[r2SCAN+DMFT at 600 K with no U on the anions] sarcopside-type Ni₃(PO₄)₂ (No. 14): threshold energy hν for an absorption coefficient of 5 per μm (insulator, DMFT) = 5.8 eV, solar-weighted absorptance of a 200 nm layer from dynamical mean-field theory = 0.0 %, DMFT absorption coefficient at 633 nm = 0.0 per μm, 633 nm optical reflectivity within DMFT = 7 %, PM-state gap in the DMFT optical-response calculation = 4.8 eV; vs lab value: band gap 4.74 eV (powder, diffuse reflectance)
[PBEsol+DMFT at 600 K with no U on the anions] K₆Co₂O₅ (No. 136): threshold energy hν for an absorption coefficient of 5 per μm (insulator, DMFT) = 2.6 eV, DMFT absorption coefficient at 633 nm = 2.8 per μm, 633 nm optical reflectivity within DMFT = 10 %, PM-state gap in the DMFT optical-response calculation = 0.5 eV, solar-weighted absorptance of the 200-nm-thick insulator film from dynamical mean-field theory = 38 %
[PBEsol+DMFT at 600 K with no U on the anions] sarcopside Fe3(PO4)2 (P21/c): threshold energy hν for an absorption coefficient of 5 per μm (insulator, DMFT) = 5.4 eV, DMFT absorption coefficient at 633 nm = 0.0 per μm, 633 nm optical reflectivity within DMFT = 8 %, PM-state gap in the DMFT optical-response calculation = 2.8 eV, solar-weighted absorptance of the 200-nm-thick insulator film from dynamical mean-field theory = 0.00 %
[r2SCAN+DMFT at 600 K with no U on the anions] CaMnTe₂ (No. 166): threshold energy hν for an absorption coefficient of 5 per μm (insulator, DMFT) = 2.8 eV, solar-weighted absorptance of a 200 nm layer from dynamical mean-field theory = 12.9 %, DMFT absorption coefficient at 633 nm = 0.0 per μm, 633 nm optical reflectivity within DMFT = 22 %, PM-state gap in the DMFT optical-response calculation = 2.1 eV